DFT results

compound, symmetry, case, observed, theory, remark, result
monoclinic Fe5MnNi6, "Cm, monoclinic", -, -, MEAM (force field), -, transverse speed of sound in a polycrystal 2.779 km/s; elastic Debye temperature 411.1 K
monoclinic SnCd2Br6, "C2/m, monoclinic", "Cd-site Hg (Hg_Cd), 1 in 8", -, HSE06+D3(BJ), -, theoretical widest gap near the Fermi level 2.474 eV; theoretical gap between filled and empty levels 2.474 eV
KLiCd3O4, Cm, -, -, HSE06 hybrid DFT, -, formation energy -1.2 eV/atom
MgZrRh, Pnma, "(001) surface, 8.2 Å film", -, r2SCAN+rVV10, -, work function 3.5 eV
CsHSe, -, "(100) slab, about 10 Å thick (on the ordered crystal's own axes)", -, PBEsol+D3(BJ), -, theoretical band gap 2.9 eV
L12 Fe3Ge, -, "Fe-site In (In_Fe), 1 in 24", -, DFT (PBEsol), -, density of states within about 0.4 eV of the Fermi level 1.007 states/eV per atom; spin polarisation near the Fermi level -51.95 %; net spin moment of the cell 45.58 μB; largest spin moment on one atom 2.210 μB
tetragonal Mg3Ge2, "P4_32_12, tetragonal", -, -, DFT (PBEsol), -, lowest optical phonon at the zone centre (negative if imaginary) 49.71 cm⁻¹
Ti3Co2Cu, P-3m1, "(11-20) surface, 8.4 Å film", -, r2SCAN meta-GGA, doubtful, magnetic moment 0.0 μB/atom
tetragonal GaRhO4, "I4_1md, tetragonal", -, -, SevenNet-l3i5 (machine-learned potential), -, volume 11 Å³/atom
perovskite potassium iron trifluoride, -, -, ordered moment 4.42 μB (for Fe), r2SCAN meta-GGA, -, density of states within about 0.4 eV of the Fermi level 0.651 states/eV per atom; spin polarisation near the Fermi level -100 %; largest spin moment on one atom 3.598 μB
hexagonal SnAl3Ni4RuLa6, "P-6m2, hexagonal", "neutral Ru-on-Al antisite (Ru_Al), 30-atom cell, from the pure elements", -, PET-OMat-S (machine-learned potential), -, formation energy 1.0 eV
triclinic MoWNb2Se8, "P1, triclinic", "neutral vacancy on the Se sublattice (V_Se) (site 7 of 8), 24-atom cell", -, rVV10, -, density of states within about 0.4 eV of the Fermi level 0.449 states/eV per atom
tetragonal Al11Hf5, "P4mm, tetragonal", "Al-site Sn (Sn_Al) (site 2 of 7), 1 in 22", -, DFT (PBEsol), -, density of states within about 0.4 eV of the Fermi level 0.381 states/eV per atom
cubic AlNiRuNb, "F-43m, cubic", "(110) slab, 6.4 Å film", -, SG4, -, density of states within about 0.2 eV of the Fermi level 0.695 states/eV per atom
monoclinic Ni3NbTi4Ge4, "Pm, monoclinic", "Ni-site Cu (Cu_Ni) (3-fold site), 1 in 6", -, vdW-DF-cx, doubtful: it includes the strain energy of another functional's geometry, substitution energy 0.6 eV
orthorhombic Cu3SbS4, "Pmn2_1, orthorhombic", "S-site Bi (Bi_S) (site 3 of 3), 1 in 16", -, HISS, -, density of states within about 0.4 eV of the Fermi level 0.248 states/eV per atom
orthorhombic Cu3MgBa2Sb4, "C222, orthorhombic", "Cu-site Pt (Pt_Cu) (4-fold site), 1 in 9", -, PET-MAD-S 1.6 (machine-learned potential), -, substitution energy -0.6 eV
2H delafossite copper(I) aluminate, -, "Al-site Tl (Tl_Al), 1 in 18", -, DFT-LDA, doubtful: it includes the strain energy of another functional's geometry, substitution energy 8.7 eV
orthorhombic CuAg5Au6, "Immm, orthorhombic", "(001) slab, 6.1 Å film", -, r2SCAN meta-GGA, doubtful, density of states within about 0.2 eV of the Fermi level 0.339 states/eV per atom
triclinic Ni2Hf4AsP, "P-1, triclinic", -, -, DFT (PBEsol), -, density of states within about 0.4 eV of the Fermi level 0.653 states/eV per atom; energy of mixing from Hf2NiP and Hf2NiAs in the P21/m structure 2.743 meV/atom
lithium azide (LiN3), -, "(010) slab, 6.6 Å film", -, PET-OMat-S (machine-learned potential), -, surface energy 0.1 J/m2
rhombohedral ordered InAs0.875Sb0.125, "R3, rhombohedral", -, -, TASK, "doubtful: the k-points may have missed a band edge, or a crossing of bands", theoretical gap between filled and empty levels 0.033 eV
monoclinic vanadia, "C2/m, monoclinic", -, V2O5 (Pmmn): formation enthalpy -1550 kJ/mol, r2SCAN meta-GGA, doubtful: it includes the strain energy of another functional's geometry, formation energy -2.5 eV/atom
orthorhombic ordered WSe1.5Te0.5, "Pmm2, orthorhombic", "neutral vacancy on the W sublattice (V_W) (site 4 of 4), 24-atom cell, from the pure elements", -, HSE06 hybrid DFT, doubtful: it includes the strain energy of another functional's geometry, formation energy 4.4 eV